Compound  Space group  Case  Functional  Remark  Result  experiment
Ti3Co4Cu  No. 166  -  rMS-RPBEl  -  average DOS within approximately ±0.2 eV of the Fermi level 0.774 states/eV per atom  -
In4Se3S2  No. 12  -  TM  -  average DOS within approximately ±0.2 eV of the Fermi level 0.254 states/eV per atom  -
Mg2Y3Sn  No. 164  (0001)-plane biaxial strain: -1.2%  DFT-PBEsol  -  average DOS within approximately ±0.2 eV of the Fermi level 0.742 states/eV per atom; strain-induced change in total energy 3.334 meV atom⁻¹; average in-plane stress (tensile positive) -1.759 GPa  -
W3Mo2  No. 69  -1.5% [001] uniaxial strain  DFT-PBEsol  -  average DOS within approximately ±0.2 eV of the Fermi level 0.523 states/eV per atom; longitudinal stress in uniaxial tension (+) or compression (−) -5.715 GPa  -
PrRuSi  No. 129  -  DFT-r2SCAN  4f moments left out  average DOS within approximately ±0.2 eV of the Fermi level 0.702 states/eV per atom; maximum local spin moment 0.000 μ_B  ordered moment 2.67 μB (for Pr, neutron diffraction)
SnGe  No. 186  -  DFT-PBEsol  -  average DOS within approximately ±0.2 eV of the Fermi level 0.043 states/eV per atom  -
LaTlInAsSe4  No. 10  -  SCAN  -  average DOS within approximately ±0.2 eV of the Fermi level 0.041 states/eV per atom  -
ZrHf3Si3Ge  Pm  on the lattice of ZrTi3Si3Ge  DFT-HSE06  -  average DOS within approximately ±0.2 eV of the Fermi level 0.184 states/eV per atom  -
Y3Se2  R-3m  -  DFT-PBEsol  -  average DOS within approximately ±0.2 eV of the Fermi level 0.931 states/eV per atom  -
NpPt2Ge2  No. 139  -  BEEF-vdW  not the ground state; doubtful: the run may have ended in a false, metastable or unconverged electronic or spin state  average DOS within approximately ±0.2 eV of the Fermi level 1.816 states/eV per atom; spin polarization near the Fermi level 57.83 %; maximum local spin moment 3.959 μ_B  -
TaPd6Al  No. 123  -1% [001] uniaxial strain  SG4  -  average DOS within approximately ±0.2 eV of the Fermi level 0.128 states/eV per atom; strain-induced change in total energy 0.926 meV atom⁻¹; longitudinal stress in uniaxial tension (+) or compression (−) -1.902 GPa  -
Co4NiAg3  No. 166  cell parameters taken from Co4NiCu3  DFT-PBEsol  -  average DOS within approximately ±0.2 eV of the Fermi level 1.005 states/eV per atom; spin polarization near the Fermi level -75.79 %; maximum local spin moment 1.613 μ_B  -
Ti3GaC  No. 221  (001)-plane biaxial strain: +1.5%  vdW-DF  -  average DOS within approximately ±0.2 eV of the Fermi level 0.723 states/eV per atom; strain-induced change in total energy 6.728 meV atom⁻¹; average in-plane stress (tensile positive) 4.642 GPa  -
Ba2RuZnN  No. 123  -  DFT-HSE06  -  average DOS within approximately ±0.2 eV of the Fermi level 0.483 states/eV per atom; polycrystalline shear modulus in the Voigt-Reuss-Hill approximation 30.90 GPa; VRH-averaged elastic modulus E 78.87 GPa; C11 96.26 GPa; C12 12.64 GPa; C13 23.78 GPa  -
CaAgAs  No. 109  -  SCAN  -  average DOS within approximately ±0.2 eV of the Fermi level 0.226 states/eV per atom; relative total energy (P63mc phase taken as zero) 94.84 meV atom⁻¹  -
ZrTi3Co2Ge2  Pm  -  DFT-PBEsol  -  average DOS within approximately ±0.2 eV of the Fermi level 0.893 states/eV per atom  -
Nb4FeIr3  No. 139  -  r²SCAN-L  -  average DOS within approximately ±0.2 eV of the Fermi level 1.010 states/eV per atom  -
BaCa2Sn  No. 63  -  DFT-PBEsol  -  average DOS within approximately ±0.2 eV of the Fermi level 0.597 states/eV per atom; polycrystalline shear modulus in the Voigt-Reuss-Hill approximation 12.68 GPa; VRH-averaged elastic modulus E 32.19 GPa; polycrystalline Poisson's ratio ν (Hill average) 0.269; polycrystalline longitudinal elastic wave velocity vl 3.315 km/s; isotropic aggregate VS 1.862 km/s  -
ZnInGeAs3  No. 8  (001)-plane biaxial strain: -1.5%  DFT-PBEsol  -  average DOS within approximately ±0.2 eV of the Fermi level 0.035 states/eV per atom; strain-induced change in total energy 3.859 meV atom⁻¹; average in-plane stress (tensile positive) -1.679 GPa  -
LaAlRu2O6  No. 146  -  DFT-PBEsol  -  average DOS within approximately ±0.2 eV of the Fermi level 0.438 states/eV per atom  -
UPtGe  No. 189  -  DFT-r2SCAN  -  average DOS within approximately ±0.2 eV of the Fermi level 0.883 states/eV per atom; spin polarization near the Fermi level 64.82 %; maximum local spin moment 2.448 μ_B  -
Cu2MoCl6  R-3  -  TM  -  average DOS within approximately ±0.2 eV of the Fermi level 0.481 states/eV per atom; spin polarization near the Fermi level 99.89 %; maximum local spin moment 1.893 μ_B  -
rock-salt TaC  -  -  WC  -  average DOS within approximately ±0.2 eV of the Fermi level 0.311 states/eV per atom; ⟨vF⟩ 9.570 10⁵ m/s  -
Ni5Cu2Au2  No. 71  -  DFT-r2SCAN  -  average DOS within approximately ±0.2 eV of the Fermi level 0.934 states/eV per atom; spin polarization near the Fermi level -66.32 %; maximum local spin moment 0.592 μ_B  -
HfIr  No. 123  cell parameters taken from NbIr  DFT-PBEsol  -  average DOS within approximately ±0.2 eV of the Fermi level 0.785 states/eV per atom; ⟨vF⟩ 6.494 10⁵ m/s; polycrystalline shear modulus in the Voigt-Reuss-Hill approximation 65.76 GPa; VRH-averaged elastic modulus E 184.3 GPa; C11 480.3 GPa; C12 164.3 GPa  -
IrCu3Al4  No. 65  -  DFT-PBEsol  -  average DOS within approximately ±0.2 eV of the Fermi level 0.231 states/eV per atom  -
SrCaPd2Sn4Si2  No. 5  cell parameters taken from SrCaPd2Ga4Si2  r²SCAN-L  -  average DOS within approximately ±0.2 eV of the Fermi level 0.383 states/eV per atom  -
Sr2PtGe  No. 160  -  DFT-PBEsol  -  average DOS within approximately ±0.2 eV of the Fermi level 0.687 states/eV per atom; polycrystalline shear modulus in the Voigt-Reuss-Hill approximation 10.51 GPa; VRH-averaged elastic modulus E 27.70 GPa; C11 76.26 GPa; C12 31.42 GPa; C13 8.03 GPa  -
BaLa4Y4  No. 139  -  MS1  -  average DOS within approximately ±0.2 eV of the Fermi level 1.410 states/eV per atom  -
Fe6BP2  No. 189  nonmagnetic calculation  AM05  -  average DOS within approximately ±0.2 eV of the Fermi level 1.377 states/eV per atom  -
TiMoCN  No. 160  at 9 GPa  DFT (LDA)  -  average DOS within approximately ±0.2 eV of the Fermi level 0.380 states/eV per atom; ⟨vF⟩ 5.510 10⁵ m/s  -
Cu2Sb-type MnAlGe  -  (001)-plane biaxial strain: -0.75%  DFT-PBEsol  -  average DOS within approximately ±0.2 eV of the Fermi level 0.554 states/eV per atom; spin polarization near the Fermi level -40.39 %; maximum local spin moment 1.828 μ_B; strain-induced change in total energy 1.343 meV atom⁻¹; average in-plane stress (tensile positive) -2.077 GPa  unstrained MnAlGe (Cu2Sb type, P4/nmm): ordered moment 1.7 μB (for Mn, M(I) site)